DFT results

PBEsol gives L12 AlCo3 (remark: doubtful) a mixing enthalpy (reference states: Al and Co, both in space group Fm-3m) of -170.5 meV/atom.

HSE06@PBE gives a 2D slab of WMoSe3Te [P2/m] (2 layers) a computed smallest direct gap of 1.702 eV.

PBE predicts that a (100)-oriented surface of AlGaN2 [P-4m2] (14.1 Å film) (remark: doubtful: it includes the strain energy of another functional's geometry) has a surface energy per unit area of 2.0 J m⁻².

PBE+D3(BJ) predicts that a 2D slab of Hf2Sn2Se3S5 [Cm] (2 layers) has a cleaving energy of 0.4 J m⁻².

LAK gives niobium replacing hafnium (Nb_Hf) (site 2 of 2) in Hf2Zr3TaN6 [P3m1] (16.7% Nb) a density of electronic states g(E) within roughly 0.4 eV on either side of the Fermi level of 0.305 states/eV per atom.

PET-OMat-S (machine-learned potential) gives WMoNi4 [C2/m] a bulk modulus of 231 GPa.

PBEsol gives zinc replacing platinum (Zn_Pt) in YPtBi [R3m] (under -1.5% of biaxial strain in the (111) plane, 25% Zn) a unit-cell parameter a of 4.631 angstrom, a c-axis length of 11.88 angstrom, a mean dopant–neighbour distance over the 8 closest atoms of 2.896 angstrom and a relative variation of the volume per atom of 2.028 %.

PBE predicts that a 2D slab of Ta2PdSe6 [C2/m] (2 layers) (remark: doubtful: it includes the strain energy of another functional's geometry) has a cleaving energy of -0.1 J m⁻².

MACE-MPA-0 (machine-learned potential) gives a neutral vacancy on the vanadium sublattice (v_V) in MoVS2Te2 [P3m1] (24-atom cell, from the pure elements) (remark: doubtful: it includes the strain energy of another functional's geometry) an E_form of 2.2 eV.

PBE+D3(BJ) predicts that SnGeS2Se2 [P2_1/m] has a modulus of rigidity (Hill average) of 22.17 GPa, an E_VRH of 55.43 GPa and a polycrystalline Poisson's ratio ν (Hill average) of 0.250.

PBE+D3(BJ) predicts that WMoS4 [P-6m2] (under +3% of biaxial strain in the (0001) plane) has a computed largest energy gap near the Fermi level of 0.402 eV and a computed HOMO-LUMO gap of 0.402 eV. Experiment gives unstrained WMoS4 (alloy, P63/mmc) a band gap of 1.4 eV (photoluminescence at ambient conditions).

PBE+D3 predicts that the (11-20) surface of TlAuP2 [R3m] (6.1 Å film) has a density of electronic states g(E) within roughly 0.2 eV on either side of the Fermi level of 0.354 states/eV per atom.

PBE+D3(BJ) gives 2H-WSe2 [P63/mmc] (under -0.5% of biaxial strain in the (0001) plane) a unit-cell parameter a of 3.264 angstrom and a c-axis length of 12.81 angstrom. Measurements on unstrained WSe2 (hexagonal, P63/mmc) find a = 3.28, c = 12.98 Å.

PBE gives a (110)-oriented surface of zinc-blende BN (10.3 Å film) an ionization energy of 6.6 eV.

HSE06+D3(BJ) predicts that a (010)-oriented surface of In2GaAs2Sb [Imm2] (12.9 Å film) has a computed smallest direct gap of 1.147 eV.

PBE gives PtCu6 [C2/m] a smallest interatomic separation of 2.529 angstrom.

PBE gives B2NSb [P3m1] a unit-cell parameter a of 3.224 angstrom, a c-axis length of 5.408 angstrom, a density ρ of 5.368 g/cc, a mean nearest-neighbour (NN) spacing of 1.793 angstrom and a mean Sb–neighbor distance (4 nearest neighbors) of 2.195 angstrom.

PBE+D3(BJ) gives a 2D slab of SnSSe [P3m1] (2 layers) an electron affinity (EA) of 5.2 eV.

HSE06@PBE gives AlGaO3 [R3c] a computed band-gap energy of 6.0 eV. In experiments on AlGaO3 (alloy, R-3c), the band gap is 6.45 eV (film, XPS energy-loss onset).

r2SCAN predicts that GeSn7 [P-43m] has a computed band-gap energy of 0.0 eV.

rSCAN predicts that aluminum replacing indium (Al_In) in Heusler LuAu2In (25% Al) has a density of electronic states g(E) within roughly 0.4 eV on either side of the Fermi level of 0.346 states/eV per atom.

LDA predicts that the (11-20) surface of YAlN2 [R3m] (6.8 Å film) (remark: doubtful: it includes the strain energy of another functional's geometry) has a surface energy per unit area of 1.1 J m⁻².

PBEsol gives Ca3As2O8 [R-3m] a density ρ of 4.043 g/cc, a mean nearest-neighbour (NN) spacing of 1.835 angstrom, a unit-cell parameter a of 5.489 angstrom, a c-axis length of 18.80 angstrom and a mean As–neighbor distance (4 nearest neighbors) of 1.706 angstrom. Experimentally, Ca3As2O8 (amorphous) has a density of 3.62 g/cm³ (298 K).

PBEsol gives a (010)-oriented surface of Ga4AlPAs4 [Cm] (6.0 Å film) an ionization energy of 5.2 eV.

PBE gives a (100)-oriented surface of SiGe [I-4m2] (5.9 Å film, hydrogen-capped) a computed smallest direct gap of 1.489 eV.

vdW-DF-cx gives a (010)-oriented surface of WMoGeSi3 [Amm2] (4.6 Å film) a density of electronic states g(E) within roughly 0.2 eV on either side of the Fermi level of 0.682 states/eV per atom.

PBEsol predicts that GaAlP2 [P3m1] has a unit-cell parameter a of 3.846 angstrom, a c-axis length of 6.333 angstrom, a density ρ of 3.247 g/cc, a mean nearest-neighbour (NN) spacing of 2.359 angstrom and a mean P–neighbor distance (4 nearest neighbors) of 2.362 angstrom.

PBE predicts that a neutral tantalum-on-niobium antisite (Ta_Nb) in Ta2NbC3 [P-3m1] (24-atom cell) has a density of electronic states g(E) within roughly 0.4 eV on either side of the Fermi level of 0.299 states/eV per atom.

PBE+D3(BJ) predicts that a (11-20)-oriented surface of Cs2AgGaCl6 [P-3m1] (14.8 Å film) has an ionization energy of 5.6 eV.

Stillinger-Weber (force field) gives CdZn4S5 [R3m] a lowest optical phonon frequency at Γ (imaginary shown as negative) of 46.89 cm-1.

r²SCAN+rVV10 gives WS2 [P6_3/mmc] a heat of formation of -1.0 eV per atom. When it is measured, the formation enthalpy is -259.4 kJ/mol (C7, 298.15 K).

LDA gives a (001)-oriented surface of C49 TiSi2 (3.6 Å film) (remark: doubtful) a density of electronic states g(E) within roughly 0.2 eV on either side of the Fermi level of 0.692 states/eV per atom.